Computed values

CaPdGa$_{6}$ (space group No. 123), lattice parameters set to CaPdAl$_{6}$ values / DFT-r2SCAN (remark: without LO-TO splitting) / top zone-centre optical mode 220 cm^-1
NbAgRu (space group No. 194) / DFT-r2SCAN (remark: without LO-TO splitting) / top zone-centre optical mode 232 cm^-1
B-V2O5 (space group C2/c), +4.5% shear strain between [001] and [010] / DFT-r2SCAN (remark: without LO-TO splitting) / top zone-centre optical mode 976 cm^-1 [measured: unstrained V2O5 (layered V2O5 (PDF 41-1426), Pmmn): highest zone-centre phonon = 996 cm⁻¹ (powder, operando Raman spectroscopy)]
Mo2Al (space group I4/mmm) / PET-MAD-S 1.6 (machine-learned potential) (remark: without LO-TO splitting) / top zone-centre optical mode 319 cm^-1
ZrCuAl$_{5}$ (space group No. 123) / HISS (remark: without LO-TO splitting) / top zone-centre optical mode 339 cm^-1
FeRhCoSi (space group No. 216) / DFT-r2SCAN (remark: without LO-TO splitting) / top zone-centre optical mode 293 cm^-1
PbCdSn$_{2}$Se$_{4}$ (space group No. 10), +0.75% axial strain in the [100] direction / PET-MAD-S 1.6 (machine-learned potential) (remark: without LO-TO splitting) / top zone-centre optical mode 147 cm^-1
BeHg4S3Te2 (space group R3m) / SevenNet-l3i5 (machine-learned potential) (remark: without LO-TO splitting) / top zone-centre optical mode 449 cm^-1
AuPd$_{2}$Sn (space group No. 119) / PET-OMat-S (machine-learned potential) (remark: without LO-TO splitting) / top zone-centre optical mode 152 cm^-1
Cl (space group No. 64), at a pressure of 8 GPa / r2SCAN+D3(BJ) (remark: without LO-TO splitting) / top zone-centre optical mode 487 cm^-1 [measured: Cl (Cmce) at ambient pressure: highest zone-centre phonon = 540 cm⁻¹ (15 K, Raman spectroscopy)]
hexagonal ZrO (space group No. 189), +5.4% shear, axes [0001] and [1$\bar{1}$00] / PET-OMat-S (machine-learned potential) (remark: without LO-TO splitting) / top zone-centre optical mode 555 cm^-1
BeTe (space group No. 136) / PET-OMAD-S (machine-learned potential) (remark: without LO-TO splitting) / top zone-centre optical mode 509 cm^-1 [measured: BeTe (F-43m): highest zone-centre phonon = 461 cm⁻¹ (film, Raman scattering)]
NaLi2Sb (space group R3m) / PET-OMat-S (machine-learned potential) (remark: without LO-TO splitting) / top zone-centre optical mode 386 cm^-1
Al$_{2}$B$_{5}$N$_{6}$P (space group No. 160), +3% (0001) biaxial strain / PET-OMat-S (machine-learned potential) (remark: without LO-TO splitting) / top zone-centre optical mode 1163 cm^-1
L12 AuNi$_{3}$ / DFT-PBEsol (remark: without LO-TO splitting) / top zone-centre optical mode 257 cm^-1
RbLiHgTe$_{2}$ (space group No. 119) / PET-OMAD-S (machine-learned potential) (remark: without LO-TO splitting) / top zone-centre optical mode 270 cm^-1